AgC2GaV4 (space group P-6m2) by DFT-LDA => DOS within ~0.4 eV of EF 0.589 states/eV per atom
D019 Fe3Ge by WC => DOS within ~0.4 eV of EF 0.739 states/eV per atom, spin polarisation of the electronic states near the Fermi level -23.61 %, highest spin moment of any atom 2.289 μB [experiment: ordered moment = 2 μB (hexagonal kagome, Mn3Sn type, for Fe)]
Ir3NiPt2 (space group P-1) by r2SCAN meta-GGA => DOS within ~0.4 eV of EF 1.260 states/eV per atom
As2RhZr6 (space group P31m), neutral Zr vacancy (13-fold site), 27-atom simulation cell by mBEEF => DOS within ~0.4 eV of EF 0.847 states/eV per atom